Simulation summary

Compound, Symmetry, Theory, Volume per atom [A^3/atom], experiment
Li2GaBS4, Pc, hybrid DFT (HSE06), 17.4, -
Zr3N4 (trizirconium tetranitride), Fd-3m, DFT (r2SCAN), 13.6, Zr3N4 (I-43d): volume = 10.94 Å³/atom (diffraction)